First-principles data

At the HSE06 level, CuNbO3 (No. 12) shows a calculated energy band gap of 2.25 eV. As measured, it has a band gap of 2.0 eV. At the HSE06 level, spinel ZnGa2O4 (No. 227) shows a calculated energy band gap of 4.46 eV. At the HSE06 level, Lu2Si2O7 (No. 96) shows a calculated energy band gap of 7.03 eV. Experimentally, Lu2Si2O7 (C2/m) has an optical gap of 7.15 eV (10 K, exciton peak in synchrotron VUV luminescence excitation). According to rev-vdW-DF2, KSnBr2F (P21/m) has a calculated energy band gap of 2.80 eV. According to DD-r2SCANH with spin-orbit coupling, ordered Mg0.25Cd0.75S (No. 115) has a calculated energy band gap of 3.17 eV. At the r2SCAN level, Pb5Hf3Ti2O15 (Cm) shows a calculated energy band gap of 3.19 eV. According to HSE06, MgGa2SnN4 (No. 31) has a calculated energy band gap of 2.61 eV. At the DD-r2SCANH with spin-orbit coupling level, KLuZnTe3 (Cmcm) shows a calculated energy band gap of 2.24 eV. According to an optimally tuned hybrid with spin-orbit coupling, CdZn2S3 (No. 9) has a calculated energy band gap of 3.38 eV. At the QSGW level, In2SnTe (No. 122) shows a calculated energy band gap of 0.31 eV. At the HSE06 level, Ag2InGaTe4 (No. 82) shows a calculated energy band gap of 1.12 eV. In the lab, AgGa0.5In0.5Te2 (alloy, I-42d) shows a band gap of 1.16 eV (film, 295 K, optical absorption edge). According to HSE06, Pb3GeTe4 (No. 123) has a calculated energy band gap of 0.90 eV. At the HSE06 level, SrAs2S4 (No. 1) shows a calculated energy band gap of 2.17 eV. At the r2SCAN+rVV10 level, Y6Cu2Ag (P-62m) shows a calculated energy band gap of 0.00 eV. According to r2SCAN+rVV10, Sc5SbS4 (No. 71) has a calculated energy band gap of 0.00 eV. According to r2SCAN+rVV10, Ba2GeO4 (Pna21) has a calculated energy band gap of 4.97 eV.